Within SevenNet-0 (machine-learned potential), Sr2HfRuO6 (P4/mmm) (-0.8% biaxial strain in the (100) plane) is found to have a volume of 13.3 Å³ per atom. MnCoC2O6 (R-3, rhombohedral) was studied in DFT-PBEsol, where its net magnetic moment equals 0.20 μB per atom. A sheet of WMoS2Se2 (in-plane strain: +2.25%, biaxial) was studied in GFN1-xTB (tight binding), where its hole mass (harmonic mean over directions) equals 1.259 m_e, its energy relative to the unstrained cell equals 10.75 meV/atom and its mean in-plane stress, positive in tension equals 2.368 N/m. Hf3CN2 (P-3m1, trigonal) was studied in MS2, where its volume equals 11.8 Å³ per atom. OsPAs (Pmn2_1, orthorhombic) (pressure: 4 GPa) was studied in DFT-PBE (remark: without LO-TO splitting), where its highest zone-center phonon frequency equals 479 cm⁻¹. Within DFT-PBE, TiSiS4 (P2, monoclinic) is found to have a mean distance from the S site to its 2 nearest neighbours of 2.200 Å. Within DFT-PBE, Heusler AuCuZn2 is found to have a density of 11.04 g/cm³, a mean distance to the nearest neighbour of 2.674 Å, a lattice constant a of 6.174 Å and a mean distance from the Cu site to its 8 nearest neighbours of 2.674 Å. Experiment gives it a = 6.127 Å (diffraction). InGa2As2Sb (P3m1, trigonal) (uniaxial [1-100] strain of +2.4%, laterally clamped) was studied in DFT-PBEsol, where its energy relative to the unstrained cell equals 4.212 meV/atom and its uniaxial stress, positive in tension equals 2.171 GPa. Within SCAN, LuGaAl2O6 (R3, rhombohedral) (remark: doubtful: it includes the strain energy of another functional's geometry) is found to have a formation energy of -3.13 eV per atom. Within DFT (LDA), wurtzite MgO is found to have a mean electron effective mass of 0.33 electron masses. Within DFT (r2SCAN), Ag5CuSn2 (Pmm2, orthorhombic) (-1% strain applied along the [010] axis) is found to have a lattice constant a of 4.741 Å, a lattice constant b of 5.836 Å, a lattice constant c of 5.218 Å, a density of 9.664 g/cm³, a mean distance to the nearest neighbour of 2.876 Å and a shortest distance from Sn to its first shell of neighbours of 2.883 Å. Within MACE-MPA-0+D3(BJ) (machine-learned potential), Ga6Al2NP7 (Pm) (remark: without LO-TO splitting) is found to have a highest zone-center phonon frequency of 486 cm⁻¹. alpha-KHF2 (I4/mcm, tetragonal) was studied in DFT-PBEsol, where its static dielectric constant equals 6.0. Pb2HfSnO6 (I4mm) was studied in MACE-MPA-0 (machine-learned potential), where its formation energy equals -2.13 eV per atom. Within non-SCC DFTB (tight binding), 6H-SiC (P6_3mc, hexagonal) (P63mc starting geometry) is found to have a volume of 10.5 Å³ per atom. Experimentally, it has a volume of 10.36 Å³/atom (6-layer polytype, diffraction). Within DFT (r2SCAN), InGaAs2 (Aem2, orthorhombic) (-1% strain applied along the [001] axis) is found to have a calculated band gap of 0.41 eV. As measured, Ga0.5In0.5As (alloy) has a band gap of 0.8 eV (polycrystal, 100 K, direct, n = 5e16 to 2.5e18 cm-3, photoconductivity). Mg2CdHg2Te5 (I-4m2, tetragonal) (biaxial ε∥ = -3%, (110) plane) was studied in DFT (LDA), where its hole mass (harmonic mean over directions) equals 0.136 m_e, its energy relative to the unstrained cell equals 7.825 meV/atom and its mean in-plane stress, positive in tension equals -1.276 GPa. Ge (I4/mmm) (started as Immm) was studied in DFT (r2SCAN), where its density of states within about 0.4 eV of the Fermi level equals 0.430 states/eV per atom and its energy relative to the diamond structure equals 566.6 meV/atom. PtSiCSn (P3m1, trigonal) (lattice parameters set to GeSiCSn values) was studied in vdW-DF2, where its density of states within about 0.2 eV of the Fermi level equals 0.460 states/eV per atom. Within DFT (r2SCAN), α-Sr3P2O8 (R-3m, rhombohedral) (-1% strain applied along the [11-20] axis) is found to have a mean transverse strain of 0.280 %. Within MACE-MPA-0 (machine-learned potential), ZrV3N4 (Pm-3m) is found to have a longitudinal speed of sound in a polycrystal of 7.471 km/s, a transverse speed of sound in a polycrystal of 3.755 km/s and an elastic Debye temperature of 587.3 K. 1T-SnSe2 (uniaxial [11-20] strain of +2.25%, laterally clamped) was studied in revPBE+D3(BJ), where its energy relative to the unstrained cell equals 4.159 meV/atom and its uniaxial stress, positive in tension equals 2.321 GPa. Ge2VSbTe5 (P3m1, trigonal) (biaxial ε∥ = +1.6%, (0001) plane) was studied in DFT (LDA), where its net magnetic moment equals 0.23 μB per atom. Within DFT-PBEsol, CrZrHfN3 (P3m1, trigonal) is found to have a formation energy of -1.49 eV per atom. cubic perovskite PbSnO3 (Pm-3m) was studied in WC, where its mean electron effective mass equals 0.21 electron masses. TaIrS4 (Pmn2_1, orthorhombic) (biaxial ε∥ = +0.8%, (001) plane) was studied in PBE+D3(BJ), where its volume equals 18.8 Å³ per atom. RbCdF3 (Pm-3m, cubic) was studied in DFT-PBE, where its mean electron effective mass equals 0.43 electron masses. AgAu7 (Fm-3m, cubic) was studied in PET-OMat-S (machine-learned potential), where its longitudinal speed of sound in a polycrystal equals 2.860 km/s, its transverse speed of sound in a polycrystal equals 0.773 km/s and its elastic Debye temperature equals 100.4 K. Within DFT-PBEsol, Au2PbP2 (Cmcm) is found to have a volume of 20.6 Å³ per atom. In the lab, it shows a volume of 20.64 Å³/atom (diffraction). Within PET-OMat-S+D3(BJ) (machine-learned potential), half-Heusler HfNiSn is found to have a volume of 18.4 Å³ per atom. As measured, it has a volume of 18.77 Å³/atom (diffraction). BaAl4 (I4/mmm) (+1.5% uniaxial strain along [001]) was studied in DFT (r2SCAN), where its lattice constant a equals 4.541 Å, its lattice constant c equals 11.50 Å, its density equals 3.434 g/cm³, its mean distance to the nearest neighbour equals 2.876 Å, its shortest distance from Ba to its first shell of neighbours equals 3.492 Å and its longest distance from Ba to its first shell of neighbours equals 3.664 Å. Experimentally, unstrained BaAl4 (I4/mmm) has a density of 3.54 g/cm³ (X-ray density). Experimentally, unstrained BaAl4 (body-centred tetragonal BaAl4 type, I4/mmm) has a = 4.566, c = 11.278 Å. A sheet of InGaSe3 was studied in DFT-PBE (remark: doubtful), where its ionization potential equals 6.20 eV.